Computed values

crystal, space group, case, measured, method, volume [Å3/atom]
Sc3PbC, "Pm-3m, #221", "biaxial ε∥ = -1.5%, (001) plane", -, PET-MAD-S 1.6 (machine-learned potential), 18.4
In2GaAlO6, "R3, #146", -, -, SevenNet-l3i5 (machine-learned potential), 11.2
Si5GeN8, Pm, +1.2% uniaxial strain along [010], -, PET-MAD-S 1.6 (machine-learned potential), 10.8
Pt8Ge3Si5, Pm, -, -, GGA-PBE, 15.9
RuNiGe2, "Pmc21, #26", "biaxial ε∥ = +2.4%, (001) plane", -, GGA-PBEsol, 14.2
ordered PbGe0.5Si0.5, "C2/m, #12", -, -, vdW-DF-cx, 31.2
CoNiV4O12, C2, -, -, PBE+U, 14.0
CaCd2As2, "P-3m1, #164", "biaxial ε∥ = +1.5%, (0001) plane", unstrained CaCd2As2 (P-3m1): volume 23.99 Å³/atom (diffraction), GGA-PBE, 25.3